Simulation summary

## AlFe3 in Fm-3m, under 5 GPa
MEAM (force field) results
remark: without LO-TO splitting
highest-frequency Γ mode without LO–TO splitting: 354 cm^-1

## CdSnS2 in Cm
PBE+D3(BJ) results
remark: without LO-TO splitting
highest-frequency Γ mode without LO–TO splitting: 276 cm^-1

## rock-salt CaO in Fm-3m, under 3 GPa
PBE+D3(BJ) results
remark: without LO-TO splitting
highest-frequency Γ mode without LO–TO splitting: 303 cm^-1
lab value: CaO (Fm-3m) at ambient pressure: highest zone-centre phonon 311 cm⁻¹

## Zn3Cd4BeS8 in Pm
MACE-MPA-0+D3(BJ) (machine-learned potential) results
remark: without LO-TO splitting
highest-frequency Γ mode without LO–TO splitting: 507 cm^-1

## SnSi2GeO8 in C2, +3.6% uniaxial strain along [010], other dimensions held
PET-OMat-S (machine-learned potential) results
remark: without LO-TO splitting
highest-frequency Γ mode without LO–TO splitting: 1063 cm^-1

## cubic LaAlO3 in Pm-3m, +1% biaxial strain in the (001) plane
revPBE+D3(BJ) results
remark: without LO-TO splitting
highest-frequency Γ mode without LO–TO splitting: 700 cm^-1

## AgNO3 in R3m
DFT-PBE results
remark: without LO-TO splitting
highest-frequency Γ mode without LO–TO splitting: 1294 cm^-1

## gamma-VH2
MACE-MPA-0 (machine-learned potential) results
remark: without LO-TO splitting
highest-frequency Γ mode without LO–TO splitting: 1332 cm^-1